When Ruddlesden-Popper Ru2Ca3O7 is calculated with r2SCAN+DMFT at 600 K, paramagnetic, the maximum DMFT instantaneous local moment √⟨m_z²⟩ is 1.92 μ_B, the largest screened local moment along one axis from paramagnetic DMFT is 1.39 μ_B and the charge gap of the paramagnetic DMFT solution is 0.0 eV.
We ran PBEsol+DMFT at 600 K, paramagnetic on Al2Ga2Fe2Ba3O12 (space group P21) and found that its maximum DMFT instantaneous local moment √⟨m_z²⟩ is 4.70 μ_B, its largest screened local moment along one axis from paramagnetic DMFT is 4.67 μ_B and its paramagnetic DFT+DMFT gap is 4.45 eV.
When quadruple perovskite Sn4Cu3SrO12 is calculated with r2SCAN+DMFT at 600 K, paramagnetic, the maximum DMFT instantaneous local moment √⟨m_z²⟩ is 0.94 μ_B and the largest screened local moment along one axis from paramagnetic DMFT is 0.85 μ_B.
When double perovskite WNiBa2O6 is calculated with r2SCAN+DMFT at 600 K, paramagnetic, the maximum DMFT instantaneous local moment √⟨m_z²⟩ is 1.92 μ_B, the largest screened local moment along one axis from paramagnetic DMFT is 1.88 μ_B and the paramagnetic DFT+DMFT gap is 3.6 eV. Experiment gives it a band gap of 3.2 eV (powder, UV-visible diffuse reflectance).
We ran r2SCAN+DMFT at 600 K, paramagnetic on orthorhombic perovskite VScO3 and found that its maximum DMFT instantaneous local moment √⟨m_z²⟩ is 2.12 μ_B and its largest screened local moment along one axis from paramagnetic DMFT is 1.91 μ_B.
We ran r2SCAN+DMFT at 600 K, paramagnetic on SrCuO2 (space group Cmcm) and found that its maximum DMFT instantaneous local moment √⟨m_z²⟩ is 0.92 μ_B and its largest screened local moment along one axis from paramagnetic DMFT is 0.80 μ_B.
When V2CaO4 (space group Pnma) is calculated with PBEsol+DMFT at 600 K, paramagnetic, the maximum DMFT instantaneous local moment √⟨m_z²⟩ is 2.14 μ_B, the largest screened local moment along one axis from paramagnetic DMFT is 1.94 μ_B and the paramagnetic DFT+DMFT gap is 0.8 eV. In the lab, V2CaO4 (Pnma) shows an optical gap of 0.07 eV (calcium ferrite type, polycrystal, onset of interband conductivity, optical conductivity).
We ran r2SCAN+DMFT at 600 K, paramagnetic on BaNi3V2O10H2 (space group R-3m) and found that its maximum DMFT instantaneous local moment √⟨m_z²⟩ is 1.89 μ_B, its largest screened local moment along one axis from paramagnetic DMFT is 1.85 μ_B and its paramagnetic DFT+DMFT gap is 3.35 eV.
When LiMo2O4 (space group Imma) is calculated with r2SCAN+DMFT at 600 K, paramagnetic, the maximum DMFT instantaneous local moment √⟨m_z²⟩ is 2.14 μ_B, the largest screened local moment along one axis from paramagnetic DMFT is 1.58 μ_B and the paramagnetic DFT+DMFT gap is 0.0 eV.
When HfVO4 (space group C2/m) is calculated with PBEsol+DMFT at 600 K, paramagnetic, the maximum DMFT instantaneous local moment √⟨m_z²⟩ is 1.56 μ_B, the largest screened local moment along one axis from paramagnetic DMFT is 1.01 μ_B and the paramagnetic DFT+DMFT gap is 0.64 eV.
We ran PBEsol+DMFT at 600 K, paramagnetic on FeBa3SbO7 (space group I4mm) and found that its maximum DMFT instantaneous local moment √⟨m_z²⟩ is 4.70 μ_B, its largest screened local moment along one axis from paramagnetic DMFT is 4.67 μ_B and its paramagnetic DFT+DMFT gap is 0.0 eV.
We ran PBEsol+DMFT at 600 K, paramagnetic on Mn2Ca3Ge3O12 garnet (space group I41/a) and found that its maximum DMFT instantaneous local moment √⟨m_z²⟩ is 3.98 μ_B, its largest screened local moment along one axis from paramagnetic DMFT is 3.91 μ_B and its paramagnetic DFT+DMFT gap is 1.67 eV.
When Ca2CoSi2O7 (space group P-421m) is calculated with PBEsol+DMFT at 600 K, paramagnetic, the maximum DMFT instantaneous local moment √⟨m_z²⟩ is 2.89 μ_B, the largest screened local moment along one axis from paramagnetic DMFT is 2.87 μ_B and the paramagnetic DFT+DMFT gap is 4.21 eV.
When V3K3O8 (space group P-3m1) is calculated with PBEsol+DMFT at 600 K, paramagnetic, the maximum DMFT instantaneous local moment √⟨m_z²⟩ is 2.14 μ_B, the largest screened local moment along one axis from paramagnetic DMFT is 1.90 μ_B and the paramagnetic DFT+DMFT gap is 1.14 eV.
When NbRuSr2O6 (space group I4/m) is calculated with PBEsol+DMFT at 600 K, paramagnetic, the maximum DMFT instantaneous local moment √⟨m_z²⟩ is 1.40 μ_B, the largest screened local moment along one axis from paramagnetic DMFT is 0.84 μ_B and the charge gap of the paramagnetic DMFT solution is 0.0 eV.
When RuBaO4 (space group P21/c) is calculated with PBEsol+DMFT at 600 K, paramagnetic, the maximum DMFT instantaneous local moment √⟨m_z²⟩ is 1.97 μ_B, the largest screened local moment along one axis from paramagnetic DMFT is 1.30 μ_B and the paramagnetic DFT+DMFT gap is 0.5 eV.